r2SCAN+rVV10 run on Ni2HfGa (space group Fm-3m) finished: bulk elastic modulus = 182 GPa
r2SCAN meta-GGA run on orthorhombic Co2Si finished: bulk elastic modulus = 237 GPa
r2SCAN+rVV10 run on CuZnGaS3 (space group I-42d, #122) finished: bulk elastic modulus = 87 GPa
r2SCAN+rVV10 run on NiIn31Sn16Se16 (space group P2, #3) finished: bulk elastic modulus = 42 GPa
r2SCAN+rVV10 run on AgH2As3O9 (space group P-1, #2) finished: bulk elastic modulus = 50 GPa
r2SCAN meta-GGA run on CdZn2S3 (space group Cc) finished: bulk elastic modulus = 72 GPa
r2SCAN+rVV10 run on Sc3Se2S (space group Immm, #71) finished: bulk elastic modulus = 93 GPa
r2SCAN meta-GGA run on Y2Pd4P3 (space group I-4m2, #119) finished: bulk elastic modulus = 137 GPa
r2SCAN+D4 run on Ho2SiBr2 (space group R-3m, #166) finished: bulk elastic modulus = 26 GPa
r2SCAN meta-GGA run on Lu6N5 (space group C2/m, #12) finished: bulk elastic modulus = 157 GPa
r2SCAN+rVV10 run on TlCl2 (space group I4_1/a, #88) finished: bulk elastic modulus = 20 GPa
r2SCAN+rVV10 run on Cs2YbCl4 (space group I4/mmm) finished: bulk elastic modulus = 22 GPa
r2SCAN+U run on BaCaV2O7 (space group P2_1/c, #14) finished: bulk elastic modulus = 44 GPa
r2SCAN+rVV10 run on TaW7 (space group Im-3m, #229) finished: bulk elastic modulus = 312 GPa
r2SCAN+rVV10 run on ZnSnAsP (space group Cc) finished: bulk elastic modulus = 70 GPa
r2SCAN+U run on BaMn(PO4)F2 (space group P21/c) finished: bulk elastic modulus = 76 GPa
r2SCAN+rVV10 run on Li2Ga2TeS3 (space group C2, #5) finished: bulk elastic modulus = 44 GPa
r2SCAN meta-GGA run on BaSr2(PO4)2 (space group R-3m, #166) finished: bulk elastic modulus = 91 GPa
r2SCAN meta-GGA run on pyrochroite Mn(OH)2 (space group P-3m1) finished: bulk elastic modulus = 50 GPa [experiment: bulk modulus 41 GPa (powder, neutron diffraction under pressure)]
r2SCAN meta-GGA run on anti-CdI2-type Ti2O finished: bulk elastic modulus = 198 GPa
r2SCAN meta-GGA run on YHfZr2N4 (space group R3m, #160) finished: bulk elastic modulus = 242 GPa
r2SCAN+rVV10 run on TaRuP (space group Pnma, #62) finished: bulk elastic modulus = 291 GPa
r2SCAN+rVV10 run on TiSnSe3 (space group Pnma, #62) finished: bulk elastic modulus = 30 GPa
DFT-LDA run on Y2Zr3Ge4 (space group Pnma, #62) finished: bulk elastic modulus = 118 GPa